First-principles data

At the DFT (PBEsol) level, tetragonal Cu$_{3}$NS$_{4}$ (space group I$\bar{4}$2m, no. 121) shows a mean atomic volume of 15 Å^3/atom.
According to DFT (r2SCAN), CaHfNb2O8 (space group I-4m2) has a mean atomic volume of 14 Å^3/atom.
According to SOGGA, tetragonal TiAu$_{2}$ (space group I4/mmm, no. 139) (-1.5% (110) biaxial strain) has a mean atomic volume of 16 Å^3/atom. Experiment gives unstrained TiAu2 (I4/mmm) a volume of 16.74 Å³/atom (diffraction).
At the SOGGA level, orthorhombic Mg$_{2}$Si (magnesium silicide) (space group Pnma, no. 62) (pressurized to 8 GPa) shows a mean atomic volume of 17 Å^3/atom. Experimentally, Mg2Si (Fm-3m) at ambient pressure has a volume of 21.34 Å³/atom (diffraction).
At the BLYP level, tetragonal ZrTi$_{2}$N$_{3}$ (space group I4/mmm, no. 139) (uniaxial [110] strain of -0.75%) shows a mean atomic volume of 11 Å^3/atom.
According to PBEsol+D3, SrCa3O4 (space group Pm-3m) has a mean atomic volume of 14 Å^3/atom.
At the DFT (PBEsol) level, rutile vanadium dioxide shows a mean atomic volume of 10 Å^3/atom. When it is measured, the volume is 9.77 Å³/atom (diffraction).
According to rMS-RPBEl, cubic YN$_{2}$ (space group Fm$\bar{3}$m, no. 225) has a mean atomic volume of 14 Å^3/atom.